Benchmark for CuC2NH2Br (P-1)

### Volume
| source | value | notes |
|---|---|---|
| PET-MAD-S 1.6+D3(BJ) (machine-learned potential) | 13.35 Å³/atom | calculated |
| rVV10 | 13.62 Å³/atom | calculated |
| HSE06+D3 | 13.91 Å³/atom | calculated |
| r2SCAN+D3(BJ) | 13.28 Å³/atom | calculated |
| r2SCAN+D4 | 13.4 Å³/atom | calculated |
| rev-vdW-DF2 | 13.63 Å³/atom | calculated |
| PET-OMAD-S+D3(BJ) (machine-learned potential) | 12.51 Å³/atom | calculated |
| r2SCAN+rVV10 | 13.23 Å³/atom | calculated |
| HSE06+D3(BJ) | 13.35 Å³/atom | calculated |
| BEEF-vdW | 15.19 Å³/atom | calculated |
| PBEsol+D3 | 12.69 Å³/atom | calculated |
| experiment | 13.89 Å³/atom | 120 K, diffraction |